Calculated properties

Compound; Space group; Functional; Result; observed
C16H12N8S2; P-1; r2SCAN+D3(BJ); volume 10 Å³ per atom; volume = 10.72 Å³/atom (153 K, diffraction)
RuPtNi3Al5; P4mm; LDA; density of states within about 0.2 eV of the Fermi level 0.403 states/eV per atom; -